Computed values

With DFT-PBEsol, we obtain for monoclinic Cd3Al3Sb3SO2 (Cm) a volume of 23.5 Å³ per atom.
With DFT-HSE06, we obtain for trigonal Ba2CaSrNb2O9 (P-3m1) a volume of 15.2 Å³ per atom.
Calculations on trigonal Cu2Zn3 (P-3m1) with DFT-PBEsol yield a density of states within about 0.2 eV of the Fermi level of 0.348 states/eV per atom, a Drude plasma energy (mean over directions) of 8.446 eV, a Drude plasma energy (in the basal plane) of 8.550 eV, a Drude plasma energy (along c) of 8.235 eV, a resistivity times mean free path, ρλ (mean over directions) of 7.468 10⁻¹⁶ Ω m² and a resistivity times mean free path, ρλ (in the basal plane) of 7.496 10⁻¹⁶ Ω m².
Calculations on rhombohedral ordered Cd0.25Zn0.75Te (R3m) with evGW0@r2SCAN yield a theoretical band gap of 2.28 eV.
With optB88-vdW, we obtain for orthorhombic ScTiIr2 (Cmmm) (on the lattice of ScHfIr2) a theoretical band gap of 0.00 eV.
With DFT-HSE06, we obtain for Ba3SrNb2O9 (P-3m1) a formation energy of -2.99 eV per atom.
Calculations on rhombohedral LuGaB2O6 (R-3) with DFT-r2SCAN yield a bulk modulus of 184 GPa.
Calculations on rhombohedral Mg2Cd3S3Se2 (R3m) (+1.5% biaxial strain in the (0001) plane) with DFT-r2SCAN yield a volume of 26.1 Å³ per atom.
Calculations on hexagonal Ta4Pt3 (P6/mmm) with EAM (force field) yield a bulk modulus of 183 GPa.
Calculations on rhombohedral Sc2InS (R3m) with DFT-r2SCAN yield a resistivity at 300 K of 32.7 μΩ cm.
Calculations on orthorhombic V2Al (Cmcm) with DFT-r2SCAN yield a volume of 13.8 Å³ per atom.
With vdW-DF-cx, we obtain for VMo6 (R-3m) a volume of 15.0 Å³ per atom.
With DFT-HSE06, we obtain for tetragonal Rh3Sb (I4/mmm) (remark: without LO-TO splitting) a highest zone-center phonon frequency of 229 cm⁻¹.
Calculations on orthorhombic MoSnPb (Ima2) with mBEEF yield a volume of 21.3 Å³ per atom.
With mBEEF, we obtain for rhombohedral Ba2OsBiO6 (R-3) (remark: not the ground state) a net magnetic moment of 0.30 μB per atom.
Calculations on cubic CoSn2 (Fm-3m) (-1% biaxial strain in the (001) plane) with DFT-HSE06 yield a volume of 18.7 Å³ per atom. Measurements on unstrained CoSn2 (I4/mcm) find a volume of 18.42 Å³/atom (diffraction).